Calculated properties

## MoPO5 (No. 85)
r²SCAN results
cell parameter a: 6.207 angstrom
cell length c: 4.233 angstrom
density ρ: 4.214 g cm⁻³
⟨d_NN⟩: 1.573 angstrom
average Mo nearest-neighbor distance: 1.685 angstrom
observed: a = 6.204, c = 4.3 Å (tetragonal, single crystal, single-crystal x-ray diffraction), density = 4.06 g/cm³ (single crystal, directly measured density)

## Bi5SbTe6 (No. 156), neutral tellurium-site vacancy (site 6 of 6), simulation box of 36 atoms
optB88-vdW results
calculated gap between the highest occupied and lowest unoccupied levels: 0.100 eV

## GeSb2Te4, cadmium dopant on an antimony site (site 1 of 2) in a sheet, 1/8 substitution
GGA-PBEsol results
remark: doubtful
total spin moment per cell: 0.969 Bohr magnetons

## Pb4SnTe5 (R-3m)
r²SCAN results
cell parameter a: 4.598 angstrom
cell length c: 56.36 angstrom
density ρ: 7.656 g cm⁻³
⟨d_NN⟩: 3.244 angstrom
shortest interatomic distance: 3.202 angstrom